Computed values

HSE06 run on yttrium tantalate (YTaO4) (Cmc21, #36), on the lattice of BiTaO4 finished: computed band gap = 4.93 eV; vs lab value: unstrained YTaO4 (phase not stated): optical gap = 5.2 eV (luminescence excitation spectrum)
HSE06 run on Y2WO6 (C2/m) finished: computed band gap = 3.34 eV
HSE06+D3 run on Sn3SiS4Se4 (P2/m), -0.75% biaxial strain in the (100) plane finished: computed band gap = 1.40 eV
DD-PBE0 run on Ga2S2Te (I41md, #109), -3% biaxial strain in the (110) plane finished: computed band gap = 2.95 eV
PBEsol run on ZrTaPd8 (Cmmm, #65) finished: computed band gap = 0.00 eV
GW (G0W0 from r²SCAN) run on NaVBr6 (F-43m, #216) finished: computed band gap = 1.63 eV
HSE06 run on ordered Mg0.25Cd0.75O (Pmmm, #47), +1.5% biaxial strain in the (001) plane finished: computed band gap = 1.27 eV
PBEsol run on PbRuO3 (Pnma, #62), at 6 GPa finished: computed band gap = 0.00 eV
HISS run on Nb2Co3Zn2 (R-3m, #166), spins ferromagnetic finished: computed band gap = 0.00 eV
HSE06 run on Zn2OSe (P4/nmm, #129) finished: computed band gap = 1.21 eV
LDA run on ordered Mo0.75W0.25O3 (Cm, #8), +2% biaxial strain in the (001) plane finished: computed band gap = 1.86 eV
GLLB-SC run on scheelite-type strontium molybdate, at 4 GPa finished: computed band gap = 6.14 eV
LAK run on Sr2AlNbO6 (Fm-3m), +1.5% biaxial strain in the (001) plane finished: computed band gap = 3.60 eV
PBEsol+DMFT run on Ni2Mo3O8 (P63mc, #186), -1% uniaxial strain along [0001] (remark: doubtful: a label or description may not fit the structure that was computed) finished: computed band gap = 0.65 eV; vs lab value: unstrained Ni2Mo3O8 (polar hexagonal A2Mo3O8 (kamiokite type), P63mc): band gap = 1.7 eV (single crystal, optical transmittance)
HSE06 run on TaOF2 (P4/mmm, #123) finished: computed band gap = 0.00 eV
HSE06 run on GdNiBi2 (P4/nmm, #129) finished: computed band gap = 0.00 eV